Simulation summary

Calculations on V3ZrSe6Te2 (Pm) with PBE+D3(BJ) yield a density ρ of 6.297 g/cc, a mean distance to the closest neighbouring atom of 2.537 Å, an a-axis lattice constant of 6.198 Å, a unit cell dimension b of 3.447 Å, a unit-cell parameter c of 12.01 Å and a cell angle beta (conventional cell) of 90.51 deg.
Calculations on MnSi (P213) (on the lattice of RhSi) with HSE yield a magnetization M of 1.39 μB/atom. In experiments on unstrained MnSi (cubic B20, P213), the saturation moment per atom is 0.2 μB (single crystal, SQUID magnetometry).